{"formula": "Lu3ZrRh4", "sg": "Im-3m", "xc": "PBE", "magnetic moment per atom [μ_B/atom]": 0.0}
{"formula": "NaCaCuFeO4", "sg": "Pmmm, No. 47", "xc": "r2SCAN+U", "calculated band gap [eV]": 0.1}
{"formula": "KSbTe2", "sg": "C2/c, No. 15", "xc": "r2SCANh", "magnetic moment per atom [μ_B/atom]": 0.0}
{"formula": "BaHfS3", "sg": "Pnma, No. 62", "xc": "r2SCAN", "density [g cm⁻³]": 5.55, "energy relative to the most stable decomposition products [meV atom⁻¹]": -23, "atomisation energy per atom [eV atom⁻¹]": 5.59}
{"formula": "La2InTe4Cl", "sg": "Pbam, No. 55", "xc": "r2SCAN+rVV10", "atomic volume [Å³ per atom]": 30}
{"formula": "CaV2N2", "sg": "R-3m, No. 166", "xc": "r2SCAN", "density [g cm⁻³]": 4.81, "energy relative to the most stable decomposition products [meV atom⁻¹]": 211, "atomisation energy per atom [eV atom⁻¹]": 5.21, "electronic density of states at the Fermi level N(EF) [per eV per atom]": 0.25}
{"formula": "Cs2PdI2Br4", "sg": "Imm2, No. 44", "expt.": "Cs2PdI2Br4 (I4/mmm): volume = 36.38 Å³/atom (diffraction)", "xc": "HSEsol", "atomic volume [Å³ per atom]": 36}
{"formula": "Fe4Ni5Ge3", "sg": "I-4m2, No. 119", "xc": "r2SCAN", "shear modulus [GPa]": 49, "elastic modulus [GPa]": 136}
{"formula": "SrMgIn3", "sg": "I-4m2, No. 119", "xc": "r2SCAN", "density [g cm⁻³]": 5.43, "energy relative to the most stable decomposition products [meV atom⁻¹]": -17, "atomisation energy per atom [eV atom⁻¹]": 2.58, "electronic density of states at the Fermi level N(EF) [per eV per atom]": 0.23}
{"formula": "TiNb4", "sg": "I4/m, No. 87", "xc": "r2SCAN", "enthalpy of formation [eV atom⁻¹]": 0.0}
{"formula": "Sr2CrSbO6", "sg": "C2/m, No. 12", "xc": "spin-polarised G0W0@r2SCAN", "r²SCAN-based G₀W₀ offset of the lowest unoccupied d level above the conduction band edge [eV]": 0.00}
{"formula": "SrBe2F6", "sg": "Fmm2, No. 42", "xc": "r2SCAN", "enthalpy of formation [eV atom⁻¹]": -3.7}
{"formula": "PbSbF9", "sg": "C2/c", "xc": "HSE06", "calculated Eg^dir [eV]": 4.38}
{"formula": "Na2CdSn", "sg": "P63/mmc", "xc": "r2SCAN", "density [g cm⁻³]": 4.23, "energy relative to the most stable decomposition products [meV atom⁻¹]": -69, "atomisation energy per atom [eV atom⁻¹]": 1.90, "electronic density of states at the Fermi level N(EF) [per eV per atom]": 0.06}
{"formula": "VO(OH)2", "sg": "C2/c", "xc": "r2SCAN+rVV10", "atomic volume [Å³ per atom]": 8}
{"formula": "MgCd3B4O10", "sg": "P1, No. 1", "xc": "r2SCAN", "enthalpy of formation [eV atom⁻¹]": -2.2}
{"formula": "LuScPt2In", "sg": "P42/mnm, No. 136", "case": "temperature: 1200", "xc": "PET-MAD, by classical dynamics", "mean CLTE, 300 K to 1200 K (MD, universal potential) [10⁻⁶/K]": 13.8}
{"formula": "EuCl3", "sg": "P63/m", "xc": "r2SCAN", "atomic volume [Å³ per atom]": 25}
{"formula": "Co3MnFeSe4", "sg": "P-42m, No. 111", "xc": "r2SCAN", "site magnetic moment (max.) [Bohr magnetons]": 3.98, "magnetization [T]": 0.40, "magnitude of the spin polarization at the Fermi level [%]": 100, "energy of the lowest non-ferromagnetic order relative to the ferromagnetic state [meV per magnetic atom]": -95}
{"formula": "FeCo4", "sg": "P63/mmc, No. 194", "xc": "r2SCAN", "enthalpy of formation [eV atom⁻¹]": 0.0}
{"formula": "Li4Eu3Sb4", "sg": "Immm", "xc": "r2SCAN", "atomic volume [Å³ per atom]": 25}
{"formula": "Cr2Ru2C", "sg": "P63/mmc, No. 194", "xc": "r2SCAN", "enthalpy of formation [eV atom⁻¹]": 0.1}
{"formula": "BiSe", "sg": "Fm-3m", "expt.": "BiSe (hexagonal, P-3m1): density = 8.4 g/cm³", "xc": "r2SCAN+rVV10", "density [g cm⁻³]": 8.45, "energy relative to the most stable decomposition products [meV atom⁻¹]": 215, "atomisation energy per atom [eV atom⁻¹]": 2.77, "electronic density of states at the Fermi level N(EF) [per eV per atom]": 0.74}
{"formula": "Li2PtO2", "sg": "Immm, No. 71", "xc": "r2SCAN", "density [g cm⁻³]": 7.61, "energy relative to the most stable decomposition products [meV atom⁻¹]": 24}